Computed values

Compound	Symmetry	Case	experimental value	Functional	Remark	Result
hexagonal Ni₂Si (dinickel silicide)	#189	In(Si) defect (11-fold site), 1 of 9 replaced	-	r²SCAN	-	substitution energy E_sub 1.89 eV
orthorhombic Mg₅ZnO₆	#47	Cl(O) defect (site 3 of 4), 1 of 24 replaced	-	HSE	-	theoretical largest eigenvalue gap in the neighborhood of the Fermi level 4.644 eV; theoretical energy gap between occupied and unoccupied states 0.000 eV
tetragonal CeMnFeGe₂	#119	-	-	GGA-PBEsol	doubtful	net magnetic moment μ 0.59 μ_B/atom
tetragonal Cs₂NiBr₅	#107	-	-	HISS	-	max. atomic spin moment m_s 1.273 μB
rhombohedral BaSrSe₂O₈	#148	-	-	r²SCAN	-	unit cell dimension a 5.333 angstrom; c 23.07 angstrom
rhombohedral Sc₄Pd₂AuIn	#166	Ni(Pd) defect, 1 of 8 replaced	-	HSE	-	substitution energy E_sub 1.25 eV
triclinic LaAu₃As₂	#2	(100) surface, 8.4 Å thick	-	HSEsol	-	vacuum work function 3.75 eV
monoclinic InAl₃Sb₄	#8	(010) surface, 11.1 Å thick	-	HSE	-	ionization potential 5.16 eV
monoclinic Sn₃Si₃CGe₅	#8	As(Ge) defect (site 1 of 5), 1 of 15 replaced	-	DFT-LDA	doubtful: it includes the strain energy of another functional's geometry	substitution energy E_sub 0.17 eV
monoclinic BaGaSnSb₃	#11	neutral V(Sb) defect (next to 2 Ba, 3 Ga and 1 Sn), 24 atoms per supercell, pure elements as reference	-	MS-B86bl	doubtful: it includes the strain energy of another functional's geometry	formation energy 1.33 eV
tetragonal MgS (magnesium monosulfide)	#136	-	MgS (Fm-3m): volume 17.61 Å³/atom (diffraction)	DFT-LDA	-	mean atomic volume 23.2 Å^3/atom
SrS2	C2/c	neutral S interstitial, 24-atom cell, Sr-rich	-	GGA-PBEsol	-	formation energy 3.22 eV